Simulation summary

Compound & Symmetry & Case & Theory & Remark & Result & measured \\
\hline
RbMgAgTe$_2$ & I$\bar{4}$m2, tetragonal & -0.5% uniaxial strain along [001] & PBEsol & - & volume 31 Å³/atom & - \\
Ga$_2$SiSe & I$\bar{4}$2d, tetragonal & - & HSE06 & - & volume 23 Å³/atom & - \\
NaAgSe & P6$_3$/mmc, hexagonal & - & N12-SX & - & computed band gap 0.6 eV & - \\
zirconium monosulfide & P4/nmm, tetragonal & +2% biaxial strain in the (001) plane & LDA & doubtful & mean Fermi velocity 5.822 10⁵ m/s; energy relative to the unstrained cell 12.29 meV/atom & - \\
Ta$_2$CrCu & Fm$\bar{3}$m, cubic & - & MACE-MPA-0 (machine-learned potential) & - & longitudinal speed of sound in a polycrystal 5.058 km/s; transverse speed of sound in a polycrystal 2.292 km/s; elastic Debye temperature 312.9 K & - \\
cubic cesium cadmium trichloride & - & - & r2SCAN & - & volume 29 Å³/atom & volume 28.12 Å³/atom (diffraction) \\
KCoO$_2$ & P4/nmm, tetragonal & +2% biaxial strain in the (001) plane & r2SCAN & not the ground state & volume 15 Å³/atom & unstrained KCoO2 (P4/nmm): volume 14.36 Å³/atom (diffraction) \\
RbFeSe$_2$ & C2/c, monoclinic & - & LDA & - & magnetic moment 0.0 μB/atom & - \\
HfSi2GeS8 & Cmm2 & - & SCAN & doubtful: it includes the strain energy of another functional's geometry & formation energy -0.6 eV/atom & - \\
Sb2Ti4O11 & C2/m & - & HSE06 & - & mean distance from Sb to its 6 nearest neighbours 2.416 Å & - \\
MgPdNiIn & F-43m & - & HSE06 & - & lowest optical phonon at the zone centre (negative if imaginary) 113.3 cm⁻¹ & - \\
Nb$_3$MoRu$_2$ & Cmmm, orthorhombic & - & PBEsol & without LO-TO splitting & highest zone-center phonon 254 cm-1 & - \\